Simulation summary

crystal; symmetry; system; expt.; theory; remark; result
AlVO4; #65; -; -; HSE06 hybrid DFT; -; calculated smallest direct gap 1.482 eV
InGaAl2N4; #82; -1.2% [100] uniaxial strain; -; r2SCAN+D3(BJ)-ATM; -; "energy relative to the unstrained structure 0.843 meV/atom; stress along the uniaxial loading direction (positive for tension) -1.885 GPa"
P2SeS2; -; sheet; -; DFT (PBEsol); -; VBM depth below vacuum 5.98 eV
Al2AsSb; #115; in the Ga2AsSb lattice; -; PBE+D3; -; calculated VBM–CBM gap 0.73 eV
B1 MgS; -; +3% (001) biaxial strain; unstrained MgS (Fm-3m): highest zone-centre phonon = 240 cm⁻¹ (infrared spectroscopy); DFT (PBE); without LO-TO splitting; maximum zone-center phonon frequency (no LO-TO splitting) 272 cm^-1
HfNbTiN3; #44; -; -; DFT (PBEsol); -; formation energy -1.72 eV atom⁻¹
hcp Pb; P63/mmc; -; -; PBE+rVV10L; -; "density of states within about 0.2 eV of the Fermi energy 0.544 states/eV per atom; average Fermi velocity 11.62 10⁵ m/s"
Ge2Al2Te5; #164; -; -; DFT-LDA; -; average volume per atom 26.0 Å³/atom
MgSn2O3; -; sheet, uniaxial ε = +4% along the shortest lattice translation; -; DFT-LDA; -; in-plane lateral strain 0.045 %
MgCdHg2Te4; #25; -0.75% [001] uniaxial strain; -; HSE06@PBE; -; calculated VBM–CBM gap 0.99 eV
BaTiIr6Si4; P6/mmm; -; -; DFT (PBEsol); doubtful; "density of states within about 0.4 eV of the Fermi energy 0.518 states/eV per atom; maximum atom-resolved spin moment 0.692 μB"
Sn4Hf3GeN8; #6; +1% equibiaxial strain in (100), other strain components zero; -; DFT-LDA; -; "mean nearest-neighbour distance 2.022 Å; min. Sn–1NN distance 2.183 Å; largest Sn–ligand distance in the first coordination shell 2.280 Å"
CoNi2Al3; #123; +2% (001) biaxial strain; -; DFT (PBEsol); -; "density of states within about 0.4 eV of the Fermi energy 0.487 states/eV per atom; spin polarization P close to the Fermi level 5.55 %; maximum atom-resolved spin moment 0.415 μB; energy relative to the unstrained structure 6.439 meV/atom; avg. in-plane stress (+ = tension) 4.488 GPa"
FeLa2BiO6; #148; -1.6% [1-100] uniaxial strain; -; r2SCAN meta-GGA; -; average volume per atom 14.4 Å³/atom
MgNiPCl; I-4m2; -; -; DFT (PBE); -; density of states within about 0.2 eV of the Fermi energy 0.750 states/eV per atom
Zr3N2; #167; +1.2% shear, axes [0001] and [1-100]; -; DFT (PBE); -; "density of states within about 0.2 eV of the Fermi energy 0.423 states/eV per atom; energy relative to the unstrained structure 0.769 meV/atom; shear stress 1.392 GPa"